formula	symmetry	system	method	remark	result	experiment
MgY$_{3}$Rh$_{8}$	Cm, #8	-	DFT (PBEsol)	-	density of states within about 0.4 eV of the Fermi energy 0.788 states/eV per atom	-
MnSe	R-3m	-	DFT (PBEsol)	not the ground state	density of states within about 0.4 eV of the Fermi energy 0.749 states/eV per atom; spin polarisation in the vicinity of the Fermi level -13.63 %; largest single-site spin moment (m$_{max}$) 3.873 Bohr magnetons	-
Zr3S	P1	neutral Zr vacancy (13-fold site), 32-atom cell	r2SCAN meta-GGA	-	density of states within about 0.4 eV of the Fermi energy 0.770 states/eV per atom	-
CaPdMnGe$_{2}$	I$\bar{4}$m2, #119	-	r2SCAN meta-GGA	-	magnetization M 0.73 μB per atom	-
Mo$_{2}$S$_{3}$Te	Pmc2$_{1}$, #26	2D sheet, layer count 2	HSE06 hybrid DFT	-	computed smallest valence-to-conduction band gap at the same k-point 0.948 eV	-
LiCoPO$_{4}$	C2/c, #15	-	HSE06 hybrid DFT	-	computed widest band gap in the vicinity of the Fermi level 4.410 eV; computed E$_{LUMO}$ − E$_{HOMO}$ 4.410 eV; largest single-site spin moment (m$_{max}$) 2.704 Bohr magnetons	LiCoPO4 (Pnma): optical gap = 4.6 eV (powder, main absorption edge in diffuse reflectance), ordered moment = 3.54 μB (for Co, at a low temperature, by neutron diffraction, on a single crystal)
SrCaNiZn	R3m, #160	neutral Ca$_\text{Zn}$ defect, relative to the pure elements, supercell of 28 atoms	DFT (PBEsol)	-	ΔE$_{f}$ 1.54 eV	-
NbWS$_{2}$Te$_{2}$	-	neutral V$_\text{W}$ defect in a sheet, 36 atoms/cell	SOGGA	-	WF 4.95 eV	-
La$_{2}$Rh$_{2}$Zn	C2/c, #15	(001) face, thickness t = 11.5 Å	BEEF-vdW	-	density of states within about 0.2 eV of the Fermi energy 0.676 states/eV per atom	-
Cs$_{4}$BeAs$_{2}$	R$\bar{3}$m, #166	-	r2SCAN meta-GGA	-	cell volume per atom 43.5 Å3/atom	-
La$_{2}$Pd$_{3}$AgP$_{4}$	P$\bar{4}$m2, #115	-	vdW-DF-cx	doubtful: it includes the strain energy of another functional's geometry	E$_{form}$ -0.92 eV/atom	-
SrSbS$_{2}$I	P2$_{1}$/m, #11	(010) face, thickness t = 13.1 Å	HISS	-	computed smallest valence-to-conduction band gap at the same k-point 3.028 eV	-
La$_{2}$NiN$_{2}$	I4/mmm, #139	-	r2SCAN meta-GGA	-	unit-cell edge length a 3.760 angstrom; unit-cell edge length c 12.05 angstrom	-
Sr4Pd3AuZn4	Pm	-	DFT (PBEsol)	-	cell volume per atom 21.8 Å3/atom	-
CdO	R3m, #160	Cu$_\text{Cd}$ defect (site 2 of 3), substituted fraction x = 1/21	DFT (PBEsol)	-	total spin magnetic moment of the cell 1.074 Bohr magnetons; largest single-site spin moment (m$_{max}$) 0.597 Bohr magnetons	-
Y6PtIn2	P-62m	-	DFT (PBEsol)	-	density of states within about 0.4 eV of the Fermi energy 1.343 states/eV per atom	-
VIr3	Pm-3m	Na substituting for V, 1 in 8	r2SCAN meta-GGA	-	substitutional energy 3.16 eV	-
V$_{3}$Cu$_{2}$	I4/mmm, #139	(001) face, thickness t = 20.6 Å	BLYP	doubtful: it includes the strain energy of another functional's geometry	surface energy γ 1.60 J m⁻²	-
CuHg2AlSe4	I-4	In substituting for Hg (site 1 of 2), 1 in 8	HSE06 hybrid DFT	-	computed widest band gap in the vicinity of the Fermi level 0.780 eV; computed E$_{LUMO}$ − E$_{HOMO}$ 0.000 eV	-
Ti2SnO6	P-31m	-	WC	-	m$_{h}$* (harmonic average over directions) 1.331 mₑ	-
AsP	P2/m, #10	2D sheet, layer count 2	PBEsol+D3(BJ)	-	computed band gap 0.81 eV	bulk P0.5As0.5 (alloy, Cmce): band gap = 0.26 eV (absorption edge from polarised infrared reflection)
Y3PdIn2Al3	P31m	neutral B interstitial, 27-atom cell	AM05	-	density of states within about 0.4 eV of the Fermi energy 0.392 states/eV per atom	-
HfNbTi$_{3}$C$_{5}$	I4mm, #107	neutral V$_\text{C}$ defect (next to 6 Ti), 50 atoms/cell	DFT (PBEsol)	-	density of states within about 0.4 eV of the Fermi energy 0.240 states/eV per atom	-
NbMo$_{3}$Co$_{3}$	P$\bar{6}$m2, #187	-	DFT (PBEsol)	-	polycrystalline longitudinal sound velocity 6.719 km s⁻¹; isotropic aggregate V$_{S}$ 3.641 km s⁻¹; Debye temperature Θ$_{D}$ from the average sound velocity 511.6 K	-
Ba$_{2}$Au$_{3}$Zn$_{4}$Al	P$\bar{4}$m2, #115	neutral V$_\text{Zn}$ defect (site 2 of 3), relative to the pure elements, supercell of 40 atoms	PET-OMat-S (machine-learned potential)	-	ΔE$_{f}$ 0.54 eV	-
In$_{3}$S$_{4}$	P$\bar{1}$, #2	P$_\text{S}$ defect (5-fold site), substituted fraction x = 1/20	DFT (PBEsol)	-	density of states within about 0.4 eV of the Fermi energy 0.195 states/eV per atom	-
Rh2Co5RuNi4	Cm	-	SevenNet-0 (machine-learned potential)	-	bulk modulus B 212 GPa	-
BaIrRhB$_{2}$	I$\bar{4}$m2, #119	neutral H$_\text{i}$ defect, 25 atoms/cell	SCAN	-	density of states within about 0.4 eV of the Fermi energy 0.264 states/eV per atom	-
VOF	Pnma, #62	(100) face, thickness t = 10.5 Å	DFT (PBEsol)	-	WF 4.29 eV	-
BaCuBSe$_{3}$	C2/m, #12	-	vdW-DF	-	cell volume per atom 27.5 Å3/atom	-
Mn2Zn5	C2/c	(001) surface, 10.2 Å film	PET-OMat-S (machine-learned potential)	not the ground state	surface energy γ 1.28 J m⁻²	-
Ba$_{2}$YbBiO$_{6}$	R$\bar{3}$, #148	neutral V$_\text{Ba}$ defect, 30 atoms/cell	r2SCAN meta-GGA	-	average outward relaxation of the first-neighbor shell around the defect 0.073 angstrom; max. displacement of host atoms 0.181 angstrom	-